Computed values

1. zircon-type O4ScV in I41/amd: DFT (r2SCAN) (remark: without LO-TO splitting) maximum zone-center phonon frequency (no LO-TO splitting) 938 cm⁻¹; vs experiment: highest zone-centre phonon = 914.2 cm⁻¹ (powder, Raman)
2. O8Sr2Ti3 in C2/m: DFT (r2SCAN) (remark: without LO-TO splitting) maximum zone-center phonon frequency (no LO-TO splitting) 695 cm⁻¹
3. rock-salt OZn: DFT (r2SCAN) (remark: without LO-TO splitting) maximum zone-center phonon frequency (no LO-TO splitting) 240 cm⁻¹; vs experiment: OZn (P63mc): highest zone-centre phonon = 551.7 cm⁻¹ (single crystal, 10 K, inelastic neutron scattering)
4. Mg2O3Sr in Immm: DFT (r2SCAN) (remark: without LO-TO splitting) maximum zone-center phonon frequency (no LO-TO splitting) 564 cm⁻¹
5. Ag2Ta4O11 in R-3c: hybrid DFT (HSE06) (remark: without LO-TO splitting) maximum zone-center phonon frequency (no LO-TO splitting) 894 cm⁻¹
6. Ni-diopside (CaNiO6Si2): r²SCAN+U (remark: without LO-TO splitting) maximum zone-center phonon frequency (no LO-TO splitting) 1047 cm⁻¹
7. Al6O11Sr2 in Pnnm: DFT (r2SCAN) (remark: without LO-TO splitting) maximum zone-center phonon frequency (no LO-TO splitting) 966 cm⁻¹
8. O2RbY in R-3m: DFT (r2SCAN) (remark: without LO-TO splitting) maximum zone-center phonon frequency (no LO-TO splitting) 476 cm⁻¹
9. La2O6TiZn in P21/c: DFT (r2SCAN) (remark: without LO-TO splitting) maximum zone-center phonon frequency (no LO-TO splitting) 700 cm⁻¹
10. Ruddlesden-Popper Al2La2O7Sr: DFT (r2SCAN) (remark: without LO-TO splitting) maximum zone-center phonon frequency (no LO-TO splitting) 759 cm⁻¹
11. AgO8Ta3 in Ibam: DFT (r2SCAN) (remark: without LO-TO splitting) maximum zone-center phonon frequency (no LO-TO splitting) 862 cm⁻¹
12. Ba6La2In4O15 in Cc: DFT (r2SCAN) (remark: without LO-TO splitting) maximum zone-center phonon frequency (no LO-TO splitting) 643 cm⁻¹